When Ru3CuAl2 (P3m1) is calculated with MACE-MPA-0 (machine-learned potential), the average volume per atom is 14 Å3/atom.

When Y3NiLiCuAl3 (P-62c) (+1.6% biaxial strain in the (0001) plane) is calculated with DFT (PBEsol), the average volume per atom is 19 Å3/atom.

We ran r2SCAN meta-GGA on Y₃Pd₂Cd (No. 123) and found that its average volume per atom is 23 Å3/atom.

When PbSnSe2 (Amm2) is calculated with DFT-LDA, the average volume per atom is 26 Å3/atom.

We ran DFT-LDA on HgAsSb (P3m1) (+2% biaxial strain in the (0001) plane) and found that its average volume per atom is 24 Å3/atom.

When ordered Cd₀.₄Hg₀.₆S₀.₄Te₀.₆ (No. 44) (at a pressure of 1.5 GPa) is calculated with DFT (PBEsol), the average volume per atom is 24 Å3/atom.

When Mg₂AgAlSe₄ (No. 121) is calculated with PBE0, the average volume per atom is 25 Å3/atom.

We ran rVV10 on C₇H₆FN₃O₄S₂ (No. 1) and found that its average volume per atom is 11 Å3/atom.

When Ga₂Al₂N₃P (No. 160) (+0.5% equibiaxial strain in (0001)) is calculated with r2SCAN meta-GGA, the average volume per atom is 13 Å3/atom.

We ran HSE06 hybrid DFT on Cd3Be3SSe5 (Cm) and found that its average volume per atom is 22 Å3/atom.

When Sc₅Tl₃ (No. 123) is calculated with MACE-MPA-0 (machine-learned potential) (remark: doubtful: it relaxed to a cell whose proportions differ from the given one's by over 8%), the average volume per atom is 24 Å3/atom.

When ordered Hg₀.₂Zn₀.₈S₀.₄Se₀.₆ (No. 160) (-1.6% equibiaxial strain in (10-10)) is calculated with Stillinger-Weber (force field), the average volume per atom is 22 Å3/atom.

When GeS2 (P3121) is calculated with PET-MAD-S 1.6 (machine-learned potential), the average volume per atom is 23 Å3/atom. Experiment gives GeS2 (I-42d) a volume of 22.88 Å³/atom (diffraction).

We ran DFT-LDA on ZnIrF₆ (No. 148) and found that its average volume per atom is 11 Å3/atom.

When NaAg2AlF6 (Fm-3m) (at 3 GPa) is calculated with PET-OMat-S (machine-learned potential), the average volume per atom is 13 Å3/atom.

We ran r2SCAN meta-GGA on ordered In₀.₆Ga₀.₄Sb (No. 5) and found that its average volume per atom is 33 Å3/atom.